Benchmark for C18H16IS8 (P-1)

Volume. Calculations give 12.2 Å³/atom with r2SCAN+rVV10. Measurements give 12.78 Å³/atom (293 K, diffraction).